Co7MgO8 [#156] by rigid-ion Morse (force field) (remark: not the ground state) → volume 12.0 Å³/atom
CuAu-ordered InGaSb2 [P-4m2] by revTPSS → volume 31.8 Å³/atom
B2 NbRu [#221] by SevenNet-l3i5 (machine-learned potential) → volume 16.2 Å³/atom [expt.: volume 16.14 Å³/atom (diffraction)]
ordered Ge0.5Si0.5O2 [#141] by DFT (PBEsol) → volume 9.3 Å³/atom
BiFe2O6Ti [#146], +3% equibiaxial strain in (0001) by DFT (PBEsol) → volume 11.5 Å³/atom
CdMgO5Zn3 [#160], +1.5% equibiaxial strain in (10-10) by SevenNet-l3i5+D3(BJ) (machine-learned potential) → volume 13.1 Å³/atom
titanium monoarsenide [#225] by DFT-LDA → volume 16.4 Å³/atom
VWZr [#74], -1.5% equibiaxial strain in (001) by PET-MAD-S 1.6 (machine-learned potential) → volume 17.4 Å³/atom
Cd2Se4TeZn3 [#44], -1.5% equibiaxial strain in (001) by DFT (PBE) → volume 26.8 Å³/atom
C3Nb2Ta [#71] by DFT (PBE) → volume 11.3 Å³/atom
CLuRu3 [#221], +1.2% equibiaxial strain in (110) by r2SCAN meta-GGA → volume 14.1 Å³/atom
CGeSn2 [#160], +2.25% equibiaxial strain in (0001) by DFT-LDA → volume 22.0 Å³/atom
AlB2-type yttrium diboride [#191] by DFT (PBE) → volume 12.1 Å³/atom [expt.: volume 12.12 Å³/atom (diffraction)]
24R-zinc(II) sulfide by CHGNet 0.3.0+D3(BJ) (machine-learned potential) → volume 19.6 Å³/atom [expt.: ZnS (16-layer polytype, P63mc): volume 19.78 Å³/atom (diffraction)]
WCrP2I2 [P-6m2] by rev-vdW-DF2 → volume 20.0 Å³/atom
Co2K2O5Rb4 [#12] by PBE+U → volume 21.9 Å³/atom